Simulation summary

Task: estimate the r2SCAN+SOC result for Ru4Pd4SbAs3 in #215.
Answer: atomic volume 16 Å3/atom

Q: What does PBEsol give for Ba3V2O8 in R-3m?
A: The atomic volume is 16 Å3/atom.
In the lab, it shows a volume of 15.88 Å³/atom (diffraction).